First-principles data

- ordered In0.5Ga0.5S in #160: r²SCAN+D3(BJ) (remark: without LO-TO splitting) highest optical phonon frequency at Γ 335 cm⁻¹
- Li4HfCO6 in C2: DFT (PBEsol) enthalpy of formation -2.23 eV per atom
- tetragonal rutile tin dioxide, uniaxial [001] strain of -3%: SevenNet-0 (machine-learned potential) (remark: without LO-TO splitting) highest optical phonon frequency at Γ 709 cm⁻¹; vs lab value: unstrained SnO2 (rutile, P42/mnm): highest zone-centre phonon = 776 cm⁻¹ (single crystal, B2g, Raman)
- rock-salt NaF in Fm-3m, -2% uniaxial strain along [110]: DFT-LDA atomic volume 11.3 A^3/atom; vs lab value: unstrained NaF (Fm-3m): volume = 12.44 Å³/atom (303 K, diffraction)